Co6LiZnGa4 in I4/mmm, +0.5% biaxial strain in the (100) plane
functional: SevenNet-l3i5 (machine-learned potential)
strain energy per atom: 0.489 meV per atom
avg. in-plane stress (+ = tension): 1.291 GPa

chalcopyrite MgSiN₂ in I4̄2d
functional: DFT (PBEsol)
remark: without LO-TO splitting
top zone-centre optical mode: 866 cm^-1
lab value: MgSiN2 (wurtzite-derived orthorhombic, Pna21): highest zone-centre phonon 1026 cm⁻¹ (powder, Raman)

barium lanthanum oxide (BaLa₂O₄) in Cmcm, +0.75% uniaxial strain parallel to [100]
functional: r²SCAN0
theoretical minimum direct energy gap: 5.111 eV

strontium scandium silver telluride (SrScAgTe₃) in P2₁/m
functional: DFT (PBEsol)
frequency of the lowest Γ-point optical mode (negative values denote imaginary frequencies): 35.29 cm^-1

COSe in R3m
functional: PBEsol+D3(BJ)
isotropic shear modulus μ (Hill approximation): 6.43 GPa
E_VRH: 16.08 GPa
elastic stiffness c11: 15.03 GPa
elastic stiffness c12: 5.49 GPa
elastic stiffness c13: 2.55 GPa

AgInGeSe4 in I-4
functional: PET-OMat-S (machine-learned potential)
ΔHf: -0.37 eV/atom

titanium aluminum nitride (Ti₇AlN₂) in Fm3̄m
functional: DFT (PBEsol)
frequency of the lowest Γ-point optical mode (negative values denote imaginary frequencies): 97.45 cm^-1

Ta-Nb-Ru compound Ta₃NbRu₄ in I4/mmm, -1.6% uniaxial strain parallel to [110]
functional: DFT (PBEsol)
atomic volume: 15.4 Å^3/atom

In₂GaTe₂S in P4mm
functional: rev-vdW-DF2
theoretical band-gap energy: 0.00 eV

OF₂ in Pnma, at p = 4 GPa
functional: HSE06+D3(BJ)
theoretical band-gap energy: 5.03 eV

MnNi6Cu in P4/mmm
functional: OFR2
remark: doubtful: it includes the strain energy of another functional's geometry
ΔHf: -0.05 eV/atom

Ir-Al compound IrAl₂ in Fm3̄m, -1% uniaxial strain parallel to [111]
functional: DFT (PBEsol)
electronic density of states near the Fermi level (within about 0.2 eV): 0.421 states/eV per atom
⟨vF⟩: 8.428 10⁵ m/s
strain energy per atom: 0.741 meV per atom
uniaxial stress (tension positive): -1.356 GPa